First-principles data

r2SCAN+rVV10 gives a CaSc₂Te₄(111) slab in P2/m a γ_surf of 0.44 J m-2.

r²SCAN predicts that Ag₂HgS₃SeSi in Pc has an electronic contribution to the dielectric constant from r2SCAN of 7.06.

r2SCAN+rVV10 gives Si₂ThW in Pnma a V/N of 18.9 Å³/atom.

RPBE gives an AlAs₃Ca₂Pt₇(116) slab in I4̄m2 a RPBE molecular adsorption energy of O₂ of -1.08 eV.

In experiments on Cu2ZnGeS4 (orthorhombic, Pmn21), the band gap is 2.1 eV. DD-r2SCANH with spin-orbit coupling gives Cu2ZnGeS4 in Pc a theoretical bandgap of 1.99 eV.

r²SCAN gives LaTe₄Tl in P4/nbm a shear modulus of elasticity of 16 GPa and an E of 41 GPa.

r²SCAN predicts that Sᵢ in Ge₂Sc₃ in P4/mbm has a S binding energy (one added atom) of 3.01 eV, a lattice volume expansion due to a single sulfur interstitial of 11.6 Å3 and a difference in total cell magnetic moment (with minus without one interstitial S atom) of 0.50 μ_B.

r²SCAN predicts that the (111) surface of Ni2TiSn in Fm-3m (no spin) has a γ_surf of 1.79 J m-2.

r²SCAN gives Lu2Co2P2N in C2/m a formation energy E_f of the most favorable swap defect between two different elements of 4.39 eV.

r²SCAN predicts that Bi₂₄O₄₁V₂ in P222 has a shear modulus of elasticity of 28 GPa and an E of 73 GPa.

r²SCAN predicts that the (10-10) surface of AlTi6GeN4 in P-6m2 has a γ_surf of 1.73 J m-2.

r²SCAN predicts that Nb₃Zr in Immm has a bulk modulus of 144 GPa.

r²SCAN gives sulphotsumoite (Bi₃STe₂) a V/N of 33.6 Å³/atom.

r2SCAN+rVV10 predicts that a C₂GaZr₄(001) slab in Cmcm has a γ_surf of 2.18 J m-2.

r²SCAN predicts that Ca₁₃Ir₂ in P1̄ has a net magnetization of 0.00 μB per atom.

r²SCAN gives BaIn₂ in Imma (no spin) a ρ_calc of 6.22 g/cc, a cohesion energy of 2.93 eV per atom and an electronic density of states at the Fermi level N(E_F) of 0.184 per eV per atom.

r2SCAN+rVV10 predicts that the (210) surface of A15 Mo3Pt in Pm-3n has a γ_surf of 3.26 J m-2.

r2SCANh gives MgN₂Ti in R3̄m a V/N of 9.7 Å³/atom.

r2SCAN+rVV10 predicts that a PtSe₂(0001) slab in R3̄m has an ionization potential of 5.47 eV.

GGA-PBEsol predicts that Cu₈Sn in I4/mmm has a net magnetization of 0.00 μB per atom.

r²SCAN predicts that AgZn2GaS4 in I-4 (elements: metals) has a formation energy E_f of the most favorable swap defect between two different elements of 0.18 eV.

r²SCAN gives an Al₂NbZn(111) slab in P4/mmm an electron work function of 4.58 eV.

GGA-PBEsol predicts that a S₂Se₃Y₄(312̄) slab in C2/m has an electron work function of 3.11 eV.

Experiment gives C4N4PtRb2 (Imma) a volume of 21.08 Å³/atom (diffraction). r2SCAN+rVV10 gives C₄N₄PtRb₂ in P2₁/c a V/N of 19.8 Å³/atom.

r²SCAN gives an ordered Hf₂.₅Zr₂.₅Ga₃(011) slab in Amm2 a γ_surf of 1.93 J m-2.

a fit to the RPA's screening (on r2SCAN's bands) predicts that Ag₂HgSe₄Si in Pmn2₁ has a range-separation parameter of 1.20 Å⁻¹.

GGA-PBEsol predicts that a Pb₂Pt(310) slab in I4/mcm has a γ_surf of 0.57 J m-2.

the study of a molecule's splitting in DFT (r2SCAN, on a path from the gas that only a learned potential relaxed) predicts that a BaPd₂Zn₂(103) slab in I4/mmm (remark: on (103)) has a r2SCAN H₂S(g) dissociative chemisorption barrier of 0.00 eV.

r2SCAN+rVV10 gives BaInP in Pnma a net magnetization of 0.00 μB per atom.

r²SCAN predicts that PdAu7 in Fm-3m has a net magnetization of 0.00 μB per atom.

r²SCAN gives Feᵢ in Co₇W in P6̄m2 a difference in total cell magnetic moment (with minus without one interstitial Fe atom) of 12.28 μ_B.

r²SCAN predicts that Sc11Pt4Al9 in Cmmm has a bulk modulus of 97 GPa.